crystal; symmetry; theory; result; experiment
Bi6In8Ca; R-3; r2SCAN+rVV10; "magnitude of the Bi quadrupole coupling constant 223 MHz; highest ν_NQR(Bi) 36.9 MHz"; -
Zn5ZrMg4; P4/mmm; DFT (r2SCAN); "real part of the dielectric function at 633 nm -19; imaginary part of the dielectric function at 633 nm 24"; -
Sr2GeN2; Cmce; DFT (r2SCAN); volume 19 Å³ per atom; Sr2GeN2 (P42/mbc): volume 18.74 Å³/atom (diffraction)
InMgRbAs2; C2/m; r2SCAN+rVV10; "Mg–As nearest-neighbor distance 2.62 Å; In–As nearest-neighbor distance 2.64 Å; Rb–As nearest-neighbor distance 3.45 Å"; -